First-principles data

Al2LuO6Y (P-3m1, trigonal) | WC | calculated energy gap 3.48 eV
Zr2NiPt (Pmc21) | r²SCAN | calculated energy gap 0.00 eV
DyNbO4 (C2/c) | HSE06 | calculated energy gap 5.19 eV [measured: band gap = 4.9 eV (monoclinic fergusonite, powder, 300 K, diffuse reflectance)]
B20 CrGe (P213), -1.5% uniaxial strain along [111] | PBEsol+DMFT | calculated energy gap 0.00 eV
Ge5Nb3Sn (C2, monoclinic), in the unit cell of V3SnGe5 | r²SCAN | calculated energy gap 0.00 eV
Ti3CoS6 (R3), R3 order with 55% unlike pairs | HSE06 | calculated energy gap 0.52 eV [measured: Co0.3333TiS2 (alloy): band gap = 0 eV (a metal, no gap)]
Pb2SnTe4Zn (P4/mmm, tetragonal), external pressure of 8 GPa | optB88-vdW | calculated energy gap 0.00 eV
Ge4IrNiZr2 (Pm, monoclinic), ε = +3% along [001], all other strain components zero | PBEsol | calculated energy gap 0.00 eV
Cl5LiSn2 (P1, triclinic), +2% biaxial strain parallel to (001) | HSE12 | calculated energy gap 3.50 eV
Ag2HgSnS2Se2 (Fmm2) | TM | calculated energy gap 0.00 eV
Nb2NiO6 (P42/mnm, tetragonal) | PBEsol+DMFT | calculated energy gap 2.71 eV [measured: Nb2NiO6 (columbite-type orthorhombic, Pbcn): band gap = 2.2 eV]
Ba2InGaO5 (Cm), +0.5% biaxial strain in the (001) plane | PBEsol | calculated energy gap 1.88 eV
Mn3TaZr2 (P4/mmm, tetragonal), uniaxially strained by +1.6% along [001] | PBEsol | calculated energy gap 0.00 eV
C7H8O2Te (P-1, triclinic), external pressure of 1 GPa | HSE06+D3(BJ) | calculated energy gap 2.66 eV
AuCuPtSc (Pmmm, orthorhombic), +0.75% biaxial strain parallel to (001) | r²SCAN | calculated energy gap 0.00 eV
C3Ga2Nb5 (R-3m, rhombohedral), in the unit cell of V5Ga2C3 | SG4 | calculated energy gap 0.00 eV
Ga4B2As5Sb (P3m1) | r²SCAN | calculated energy gap 0.00 eV
TiSnS2Se2 (C2/m), +1.6% biaxial strain in the (100) plane | HISS | calculated energy gap 0.00 eV
rosiaite-type O6PbSb2 | rMS-RPBEl | calculated energy gap 2.38 eV [measured: optical gap = 3.54 eV (taking the edge as indirect, at an unstated temperature, by diffuse reflectance, on a powder)]
In3Ti4V (I4/mmm, tetragonal), ε = +3% along [100], all other strain components zero | SG4 | calculated energy gap 0.00 eV
Ba2InLi6 (P-3m1, trigonal), uniaxially strained by +3% along [0001] | HISS | calculated energy gap 0.00 eV
CInNbTa (P-3m1, trigonal) | LDA | calculated energy gap 0.00 eV
Al3GeIrSnY3 (P-6, hexagonal) | HISS | calculated energy gap 0.00 eV
IrMo8Nb4Rh3 (Cm, monoclinic) | TM | calculated energy gap 0.00 eV